{"formula": "tetragonal intermetallic VRuCoGa", "sg": "P4mm, No. 99", "xc": "HSE06", "bulk modulus [GPa]": 186}
{"formula": "monoclinic Ba2BiNbO6 (barium bismuth niobium oxide)", "sg": "C2/m, No. 12", "xc": "PBEsol", "lattice constant a [Å]": 10.38, "lattice constant b [Å]": 6.002, "lattice constant c [Å]": 6.084, "density [g/cm³]": 7.212, "mean distance to the nearest neighbour [Å]": 2.159, "β of the conventional cell [°]": 125.2}
{"formula": "tetragonal intermetallic Y4PtNi3", "sg": "I4/mmm, No. 139", "xc": "r2SCAN", "density of states within about 0.4 eV of the Fermi level [states/eV per atom]": 0.630}
{"formula": "HfZrV6Ge4", "sg": "Amm2", "xc": "HSE06", "density of states within about 0.4 eV of the Fermi level [states/eV per atom]": 0.327}
{"formula": "tetragonal tungstia", "sg": "P4/nmm, No. 129", "case": "applied [100]–[001] shear of +4.5%", "xc": "MACE-MPA-0 (machine-learned potential)", "energy relative to the unstrained cell [meV/atom]": 5.577, "shear stress [GPa]": 2.732}
{"formula": "trigonal intermetallic Ru2CoCu5", "sg": "P3m1, No. 156", "xc": "vdW-DF-C09", "net magnetic moment [μB/atom]": 0.15}
{"formula": "cubic trimanganese silicide", "sg": "Pm-3n, No. 223", "case": "FM ordering", "xc": "PBEsol", "volume [Å³/atom]": 10.7, "measured": "Mn3Si (Fm-3m): volume 11.67 Å³/atom (diffraction)"}
{"formula": "tetragonal zinc germanium diarsenide", "sg": "P-4m2, No. 115", "xc": "PBEsol", "lattice constant a [Å]": 3.983, "lattice constant c [Å]": 5.659, "density [g/cm³]": 5.323, "mean distance to the nearest neighbour [Å]": 2.429, "measured": "ZnGeAs2 (chalcopyrite, I-42d): density 5.32 g/cm³"}
{"formula": "monoclinic C3H5N5", "sg": "P21/c, No. 14", "case": "at a pressure of 4 GPa", "xc": "r2SCAN+D3(BJ)", "theoretical smallest direct gap [eV]": 3.599}
{"formula": "EuHg", "sg": "Pm-3m", "xc": "HSE06", "theoretical band gap [eV]": 0.00}
{"formula": "C10H16N2O2", "sg": "P-1", "case": "at 1 GPa", "xc": "rVV10", "volume [Å³/atom]": 7.6, "measured": "C10H16N2O2 (P-1) at ambient pressure: volume 8.25 Å³/atom (150 K, diffraction)"}
{"formula": "tetragonal Rh4Cu2In2BC", "sg": "I4/mmm, No. 139", "xc": "HSE06", "theoretical band gap [eV]": 0.00}